DFT results

With DFT (PBE), we obtain for PtCoGeSi in Pmn21 a volume of 14.3 Å³ per atom.

With DFT (PBE), we obtain for PbSiGe2 in R3m (remark: without LO-TO splitting) a highest zone-center phonon of 342 cm⁻¹.

With DFT (PBE), we obtain for Ta2NbSi6 in C222 a volume of 14.7 Å³ per atom.

Calculations on Nb2O5 in Cmmm with DFT (PBEsol) yield a theoretical band gap of 1.52 eV. When Nb2O5 (phase not stated) is measured, the band gap is 3.4 eV (n-type).

With DFT (PBEsol), we obtain for magnesium metasilicate in Cm a theoretical band gap of 1.59 eV. In the lab, MgSiO3 (enstatite, Pbca) shows a band gap of 8.8 eV (300 K, normal-incidence specular reflectance).

With rev-vdW-DF2, we obtain for Fe3CoTe4 in P-4m2 ((001) plane strained biaxially by +1.5%) a magnetic moment of 0.57 μB per atom.

Calculations on NaInH4 in R-3m with PET-MAD-S 1.6 (machine-learned potential) yield a volume of 11.2 Å³ per atom.

With SevenNet-0 (machine-learned potential), we obtain for selenium in P3221 (at a pressure of 4.5 GPa) an enthalpy relative to the C2/m structure of -70.26 meV/atom.

Calculations on cassiterite (stannic oxide) with DFT-LDA yield an elastic constant C33 of 438.6 GPa, an elastic constant C44 of 93.98 GPa, a Poisson's ratio (Hill average) of 0.311, a longitudinal speed of sound in a polycrystal of 6.943 km/s, a transverse speed of sound in a polycrystal of 3.636 km/s and an elastic Debye temperature of 528.9 K. When it is measured, the C33 is 449 GPa (single crystal, ultrasonic pulse superposition), the C44 is 103.1 GPa (single crystal, 300 K), the Poisson's ratio is 0.29 (298 K), the longitudinal speed of sound is 7.05 km/s, the transverse speed of sound is 3.818 km/s (rutile, 298 K, Hill average from single-crystal constants, ultrasonic pulse) and the Debye temperature is 555 K (single crystal, from elastic constants, from ultrasonic elastic constants).

With r²SCAN+rVV10, we obtain for Pb4Bi2S5Te2 in R-3m a formation energy of -0.58 eV per atom.

Calculations on cesium germanium trichloride in R3m with GW (G0W0@PBE) yield a theoretical smallest direct gap of 2.518 eV.

Calculations on CsGeI2Br in Pmmm with DFT (PBE) yield a longest distance from I to its first shell of neighbours of 3.071 Å.